Simulation summary

Calculations on inverse Heusler Fe2CoGa with MS-PBEl yield an average volume per atom of 12 Å³ per atom. In experiments on Fe2CoGa (Fm-3m), the volume is 11.99 Å³/atom (diffraction). With PET-OMAD-S (machine-learned potential), we obtain for rhombohedral HgSbAs [R3m, No. 160] an average volume per atom of 26 Å³ per atom.